DFT results

Calculations on As3 Mo2 (No. 12) (-1% strain applied along the [001] axis) with GGA-PBEsol yield a volume of 16.8 Å³/atom.
Measurements on BiF3 (Fm-3m) at ambient pressure find a volume of 12.10 Å³/atom (295 K, diffraction). Calculations on BiF3 (P63/mmc) (at 2.5 GPa) with HSE yield a volume of 12.7 Å³/atom.
With GGA-PBEsol, we obtain for Ag1 Bi1 Mn1 (No. 129) a volume of 22.4 Å³/atom.
Calculations on HfAuCu4 (F-43m) with r²SCAN yield a volume of 13.6 Å³/atom.
Experiment gives CoPt3 (Pm-3m) a volume of 14.06 Å³/atom (diffraction). With GGA-PBEsol, we obtain for CoPt3 (Cmmm) a volume of 14.1 Å³/atom.
In experiments on ScAg (Pm-3m), the volume is 19.86 Å³/atom (diffraction). With r²SCAN, we obtain for B2 ScAg (Pm-3m) a volume of 20.0 Å³/atom.
Calculations on Cu1 Hf1 Ir1 (No. 63) with HISS yield a volume of 16.1 Å³/atom.
With GGA-PBEsol, we obtain for Ba2 Bi1 Cu4 Sn3 (No. 115) a volume of 23.3 Å³/atom.
Calculations on Hf3SSe3Te2 (Cm) with rev-vdW-DF2 yield a volume of 26.3 Å³/atom.
Calculations on lithium tetraselenophosphate (Li3PSe4) (No. 31) with r²SCAN yield a volume of 23.2 Å³/atom.
When unstrained Na2H16SO12 (P-1) is measured, the volume is 8.45 Å³/atom (293 K, diffraction). Calculations on Na2H16SO12 (P-1) (+2.25% biaxial strain in the (001) plane) with r2SCAN+D3(BJ) yield a volume of 8.5 Å³/atom.
With GGA-PBEsol, we obtain for As3 Au1 Ca2 Cu4 (No. 115) (+2.4% (001) biaxial strain) a volume of 17.8 Å³/atom.
Calculations on Al2 As3 In2 P1 (No. 35) (-1.5% (001) biaxial strain) with mBEEF yield a volume of 24.4 Å³/atom.
With r²SCAN, we obtain for Al1 Rh2 Ti1 (No. 123) a volume of 14.1 Å³/atom.
With DFT-LDA, we obtain for Hg2 Te3 Zn1 (No. 164) a volume of 25.3 Å³/atom.
With EAM (force field), we obtain for Fe2Ni7 (P-62m) (+1.2% biaxial strain in the (10-10) plane) a volume of 11.1 Å³/atom.